Computed values

Task: estimate the DFT-r2SCAN result for the Y-Zr-Ru compound YZr2Ru (Immm).
Answer: cell volume per atom 22 Å3/atom

When AgZnF3 (Pm-3m) is measured, the volume is 11.77 Å³/atom (diffraction).
Task: estimate the DFT-r2SCAN result for AgZnF3 (R-3).
Answer: cell volume per atom 14 Å3/atom

Q: What does r2SCAN+rVV10 give for RbRuBrCl6 (P1)?
A: The cell volume per atom is 29 Å3/atom.

Task: estimate the DFT-r2SCAN result for Na3Pu2TiS6 (sodium plutonium titanium sulfide) (C2/m).
Answer: cell volume per atom 22 Å3/atom

Task: estimate the r2SCAN+U result for BaMo(BO3)2 (P-1).
Answer: cell volume per atom 13 Å3/atom

Task: estimate the DFT-r2SCAN result for Sc5Se2 (scandium selenide) (C2/c).
Answer: cell volume per atom 22 Å3/atom

Q: What does DFT-r2SCAN give for Ba4SrIr (C2/m)?
A: The cell volume per atom is 52 Å3/atom.

Task: estimate the DFT-r2SCAN result for the Ba-Sr-Ca compound BaSr15Ca4 (P4/mmm).
Answer: cell volume per atom 55 Å3/atom

Q: What does r2SCAN+U give for CoMnPa2O8 (cobalt manganese protactinium oxide) (I-4)?
A: The cell volume per atom is 12 Å3/atom.

Task: estimate the r2SCAN+rVV10 result for C15H12N4S (P-1).
Answer: cell volume per atom 10 Å3/atom

Task: estimate the DFT-r2SCAN result for La4Ir6O19 (lanthanum iridium oxide) (I23).
Answer: cell volume per atom 13 Å3/atom

Task: estimate the DFT-r2SCAN result for YCo3ZnB (yttrium cobalt zinc boride) (P6/mmm).
Answer: cell volume per atom 13 Å3/atom